rutile GeO2 (P42/mnm): theory against experiment

C33. Calculations give 478.6 GPa with MACE-MPA-0+D3(BJ) (machine-learned potential), 615 GPa with r2SCANh, 528.9 GPa with PET-OMAD-S (machine-learned potential), 534.1 GPa with DFT (PBEsol), 495.7 GPa with DFT (PBE), 604 GPa with PBE0, 599.6 GPa with hybrid DFT (HSE06), 481 GPa with RPBE, 593 GPa with r2SCAN+D3, 430 GPa with vdW-DF2, 591.4 GPa with r2SCAN+D3(BJ)-ATM, 580.2 GPa with DFT (r2SCAN), 569 GPa with DFT (LDA) and 654 GPa with r2SCAN0. Measurements give 599.4 GPa (single crystal, ultrasonics).

Highest zone-center phonon (calculated without LO-TO splitting). Calculations give 835 cm⁻¹ with B3LYP, 864.1 cm⁻¹ with r2SCAN+D3(BJ), 805.7 cm⁻¹ with vdW-DF-cx, 777.1 cm⁻¹ with PW91, 817.3 cm⁻¹ with DFT (PBEsol), 780.5 cm⁻¹ with PET-OMat-S (machine-learned potential), 786 cm⁻¹ with DFT (PBE), 793.2 cm⁻¹ with SevenNet-l3i5 (machine-learned potential), 822.2 cm⁻¹ with SOGGA, 877 cm⁻¹ with r2SCANh, 841.3 cm⁻¹ with DFT (LDA), 852.8 cm⁻¹ with DFT (r2SCAN), 866.3 cm⁻¹ with hybrid DFT (HSE06) and 786.4 cm⁻¹ with optB88-vdW. Measurements give 873 cm⁻¹ (rutile-type, 300 K, micro-Raman spectroscopy) and 870 cm⁻¹ (rutile, single crystal, nonpolarized backscattering Raman).

Formation energy. Calculations give -1.403 eV/atom with revPBE, -1.7 eV/atom with PBE0, -2.024 eV/atom with DFT (LDA), -1.587 eV/atom with DFT (PBE), -1.614 eV/atom with revPBE+D3, -1.695 eV/atom with hybrid DFT (HSE06), -1.871 eV/atom with r2SCAN+D3, -1.882 eV/atom with r2SCAN+D4, -1.761 eV/atom with DFT (PBEsol), -1.611 eV/atom with vdW-DF2, -1.498 eV/atom with BLYP, -1.818 eV/atom with DFT (r2SCAN), -1.591 eV/atom with PBE+D3(BJ) and -1.632 eV/atom with PW91. In the lab it is -580 kJ/mol, or -2 eV/atom (formation enthalpy, α, tetragonal), -580.1 kJ/mol, or -2.004 eV/atom (formation enthalpy, 298.15 K) and -138.7 kcal/mol, or -2.005 eV/atom (formation enthalpy, tetragonal, 298 K).